Computed values

We ran PBEsol on Pb<sub>6</sub>S<sub>5</sub>Te (#12) and found that its volume is 27.0 A^3/atom.
We ran r2SCAN on the (110) face of PbBrI (#62) (10.0 Å film) and found that its ionization energy is 6.30 eV.
We ran rSCAN on B5P2AsSb2 (P1) (remark: doubtful: it includes the strain energy of another functional's geometry) and found that its ΔH<sub>f</sub> is -0.03 eV atom⁻¹.
We ran optB88-vdW on a tantalum substitutional on polonium in PoSbBr (#156) (1 in 9) (remark: doubtful: the moment doesn't fit the electron count, so bands are partly filled on this k-mesh) and found that its theoretical largest energy gap near the Fermi level is 0.315 eV and its theoretical energy gap between occupied and unoccupied states is 0.000 eV.
We ran r2SCAN on a neutral Ag vacancy in AgF (P63/mmc) (36-atom cell) and found that its theoretical largest energy gap near the Fermi level is 0.458 eV and its theoretical energy gap between occupied and unoccupied states is 0.000 eV. Experiment gives undoped AgF (phase not stated) a band gap of 2.8 eV (single crystal, indirect).
When the (001) face of ScAgTe<sub>2</sub> (#113) (4.6 Å film) is calculated with r2SCAN+D3(BJ), the surface energy per unit area is 0.32 J m⁻².
When neutral interstitial germanium in La<sub>2</sub>Au<sub>3</sub>Al<sub>4</sub>Ge (#115) (30-atom cell) is calculated with BEEF-vdW, the near-Fermi-level density of states (DOS, window half-width ≈ 0.4 eV) is 0.335 states/eV per atom.
When the (11-20) face of CsLaTe<sub>2</sub> (#160) (9.3 Å film) is calculated with r2SCAN, the surface energy per unit area is 0.41 J m⁻².
We ran r2SCAN on the (11-20) face of niobium gallium carbide (Nb<sub>2</sub>GaC) (#166) (4.7 Å film) and found that its near-Fermi-level density of states (DOS, window half-width ≈ 0.2 eV) is 0.601 states/eV per atom.
We ran PBEsol on a gold substitutional on iron (next to 4 Fe and 4 Ga) in D03 Fe<sub>3</sub>Ga (#225) (1 in 24) and found that its energy of substitution is 0.52 eV.
We ran HSE06 on the (100) surface of Sr2CoPtO6 (I4/m) (7.9 Å film) (remark: doubtful: the run may have ended in a false, metastable or unconverged electronic or spin state) and found that its near-Fermi-level density of states (DOS, window half-width ≈ 0.2 eV) is 0.086 states/eV per atom and its near-E<sub>F</sub> spin polarization is 99.98 %.
When Sr<sub>3</sub>Ca<sub>3</sub>SnSi<sub>2</sub> (#190) is calculated with vdW-DF-C09 (remark: doubtful: it includes the strain energy of another functional's geometry), the alloy formation enthalpy from the P-62m parent compounds SrCaSn and SrCaSi is 7.862 meV atom⁻¹.
When In4Ga4Se7Te (Pm) is calculated with r2SCAN+rVV10 (remark: doubtful: it includes the strain energy of another functional's geometry), the ΔH<sub>f</sub> is -0.61 eV atom⁻¹.
We ran PBEsol on a neutral Ag interstitial in Ag2CuAl9 (P-3) (36-atom cell, from the pure elements) and found that its defect formation enthalpy ΔH<sub>f</sub> is 0.69 eV.
We ran LDA on the (110) face of B19 WIr (#51) (10.5 Å film) and found that its workfunction is 4.90 eV.
When a neutral thallium-on-silver antisite in AgTl<sub>3</sub>Te<sub>2</sub> (#14) (24-atom cell) is calculated with r2SCAN, the average outward movement of the atoms coordinating the defect site is 0.328 angstrom and the largest displacement of a host atom is 0.584 angstrom.
When the (11-20) face of LaPdP (#194) (6.3 Å film) is calculated with HSE06, the ionization energy is 3.60 eV.
When In<sub>5</sub>N<sub>4</sub>P (#160) is calculated with LDA, the volume is 17.0 A^3/atom.
We ran PBEsol on Zr substituting for V in V (Im-3m) (1 in 32) and found that its near-Fermi-level density of states (DOS, window half-width ≈ 0.4 eV) is 1.577 states/eV per atom.
When ScTi<sub>3</sub> (#194) is calculated with HSEsol, the near-Fermi-level density of states (DOS, window half-width ≈ 0.4 eV) is 0.678 states/eV per atom.
We ran r2SCAN on NbCo<sub>2</sub> (#194) (remark: doubtful) and found that its volume is 13.1 A^3/atom. Experimentally, NbCo2 (Fd-3m) has a volume of 12.95 Å³/atom (diffraction).
When silver antimony sulfide (AgSbS<sub>2</sub>) (#62) is calculated with PET-OMAD-S (machine-learned potential), the lowest q = 0 optical phonon frequency ν<sub>opt</sub> (minus sign if imaginary) is 19.63 cm⁻¹.
We ran r2SCAN on the (001) surface of NbNiB2 (Pnma) (4.1 Å film) and found that its surface energy per unit area is 3.03 J m⁻².
We ran PBEsol+SOC on TaPtCu<sub>4</sub> (#216) (remark: doubtful: the average over energy may be far from the value at the Fermi level itself, and can even change the other way) and found that its near-Fermi-level density of states (DOS, window half-width ≈ 0.4 eV) is 0.444 states/eV per atom.